Calculated properties

r2SCAN meta-GGA predicts that low-temperature phase MnBi in P63/mmc has a modulus of rigidity (G) of 26.1 GPa, an elastic modulus (E) of 66.5 GPa, a Poisson's coefficient ν of 0.28, a crystal density of 9.01 g/cm3, a bulk modulus of 47.8 GPa and a universal elastic anisotropy (AU) of 0.68. Experiment gives it a density of 9.013 g/cm³ (low-temperature phase (LTP), calculated from unit cell).
r2SCAN meta-GGA predicts that La2ScPt4Si3 in P-4m2 has an atomic volume of 19.2 Å^3/atom.
r2SCAN meta-GGA predicts that NiCaAs2 in P4/nmm has a product of resistivity and electron mean free path along the least favourable axis of 67.9 ×10⁻¹⁶ Ω m².
r2SCAN meta-GGA predicts that Ba2GeF8 in C2/m has a zz component of the Ba electric-field-gradient tensor in its principal axis system of -13.7 ×10²¹ V/m², a ηQ(Ba) of 0.46, a magnitude of CQ(Ba) of 78.2 MHz, a highest Ba NQR frequency of 40.5 MHz, a zz component of the Ge electric-field-gradient tensor in its principal axis system of 1.73 ×10²¹ V/m² and a ηQ(Ge) of 0.58.
r2SCAN+rVV10 predicts that AgInSe2 in Pna21 has an occupied Se 4p band center relative to the valence band maximum of -2.77 eV.
r2SCAN+U gives TaTiCa2O6 in C2/m a number of electrons in occupied 3d states per Ti atom of 2.1, an occupied Ti 3d band center relative to the valence band maximum of -3.71 eV, a number of electrons in occupied 5d states per Ta atom of 2.4, an occupied Ta 5d band center relative to the valence band maximum of -6.52 eV, a number of electrons in occupied 2p states per O atom of 5.1 and an occupied O 2p band center relative to the valence band maximum of -5.02 eV.
r2SCAN+rVV10 gives K4Br3Cl in Cmmm a ΔEf of -2.05 eV atom⁻¹.
r2SCAN+U gives CoCs2O3 in Cmce a mean Bader effective charge QB of Cs of 0.85 e, a mean Bader effective charge QB of Co of 1.67 e and a mean Bader effective charge QB of O of -1.13 e.
r2SCAN+rVV10 shifted to the HSE06 gap gives GdS2H2Br in P21/m a static refractive index n(0) of 2.11, a high-frequency dielectric constant of 4.46, a refractive index at a wavelength of 589 nm of 2.19, a double refraction at long wavelengths of 0.060, a birefringence value (Δn) at λ = 589 nm of 0.074 and a Vd of 20.
r2SCAN meta-GGA gives IrMnSi in P-62m an elastic stiffness C11 of 351 GPa, an elastic stiffness C12 of 150 GPa, an elastic stiffness C13 of 141 GPa, an elastic stiffness C33 of 262 GPa and an elastic stiffness C44 of 102 GPa.
r2SCAN meta-GGA gives ZrTi2Co in Cmcm a mean Bader effective charge QB of Zr of 0.88 e, a mean Bader effective charge QB of Ti of 0.73 e and a mean Bader effective charge QB of Co of -2.34 e.
r2SCAN meta-GGA gives Ir3Mn in Pm-3m an average Bader volume per Mn atom of 8.9 Å³ and an average Bader volume per Ir atom of 15.6 Å³.
r2SCAN meta-GGA gives Rh3MnSr2Sb4 in P-4m2 a zz component of the Sr electric-field-gradient tensor in its principal axis system of 1.18 ×10²¹ V/m², a ηQ(Sr) of 0.90, a magnitude of CQ(Sr) of 8.72 MHz, a highest Sr NQR frequency of 1.35 MHz, a zz component of the Mn electric-field-gradient tensor in its principal axis system of 1.40 ×10²¹ V/m² and a ηQ(Mn) of 0.00.
r2SCAN meta-GGA gives GaIr4Sc2Si3 in P-4m2 a color coordinate L* of 75, a colour parameter a* of 2, a colour coordinate b* of -2 and a colour coordinate C* (CIELAB) of 3.
r2SCAN meta-GGA predicts that Lu4Al2O9 in P21/c has a conduction-band density-of-states effective mass of 0.42 m_e, an effective DOS Nc (T = 300 K) of 6.8e+18 cm⁻³, a spacing of the two lowest CBs of 1.18 eV, a hole eff. mass of 14 m_e, a valence band DOS mass of 15 m_e and a valence-band effective DOS at 300 K of 1.4e+21 cm⁻³.
r2SCAN meta-GGA predicts that AlIrZr in Amm2 has a density of states at the Fermi level with spin-orbit coupling of 0.66 per eV per atom and a SOC-corrected cohesive energy of 6.09 eV atom⁻¹.
r2SCAN shifted to the HSE06 gap gives Cd2Na14O9 in P-3 a static refractive index n(0) of 1.72, a high-frequency dielectric constant of 2.95, a refractive index at a wavelength of 589 nm of 1.80, a double refraction at long wavelengths of 0.001, a birefringence value (Δn) at λ = 589 nm of 0.001 and a Vd of 8.8.
r2SCAN meta-GGA gives Al2ZnAu2Ca in P-3m1 an elastic stiffness C11 of 169 GPa, an elastic stiffness C12 of 91.0 GPa, an elastic stiffness C13 of 37.6 GPa, an elastic stiffness C33 of 92.9 GPa, an elastic stiffness C44 of 20.8 GPa and an elastic stiffness C14 of -2.2 GPa.
HSE06 hybrid DFT gives OsTaLiSi in F-43m a calculated lowest direct bandgap of 2.32 eV, a calculated band gap with SOC of 0.97 eV and a calculated direct band gap with SOC of 2.08 eV.
r2SCAN meta-GGA predicts that CaPd2As2 in I4/mmm has an imaginary dielectric function ε2 (interband only) at 0.5 eV of 32, an imaginary dielectric function ε2 (interband only) at 0.75 eV of 20, an imaginary dielectric function ε2 (interband only) at 1 eV of 14, an imaginary dielectric function ε2 (interband only) at 1.25 eV of 11, an imaginary dielectric function ε2 (interband only) at 1.5 eV of 11 and an imaginary dielectric function ε2 (interband only) at 2 eV of 13.
r2SCAN+U shifted to the HSE06 gap gives CaMn2P4O14 in P1 a static refractive index n(0) of 1.63, a high-frequency dielectric constant of 2.67, a refractive index at a wavelength of 589 nm of 1.66, a double refraction at long wavelengths of 0.122, a birefringence value (Δn) at λ = 589 nm of 0.146 and a Vd of 27.
r2SCAN meta-GGA gives MoYbO4Cl in P-1 a B/G of 2.44, a vl of 4.46 km s⁻¹, a transverse sound velocity of 2.30 km s⁻¹, an average acoustic velocity of 2.57 km s⁻¹, a Debye temperature θD of 298 K and a minimum phonon thermal conductivity of 0.76 W/m-K.
r2SCAN+rVV10 predicts that CrSe2 (chromium diselenide) in R3m has a calculated band gap of 0.34 eV. In the lab, CrSe2 (1H (trigonal prismatic) monolayer, P63/mmc) shows a band gap of 0.75 eV (monolayer, film, nanostructure, scanning tunneling spectroscopy).
r2SCAN with spin–orbit coupling gives PdS2Cl6 in P-1 a valence-band spin splitting of 0.00 meV, a linear-in-k valence-band spin-splitting parameter of 0.00 eV Å, a conduction band spin-splitting energy of 0.00 meV and a coefficient α of the linear-in-k spin splitting in the conduction band of 0.00 eV Å.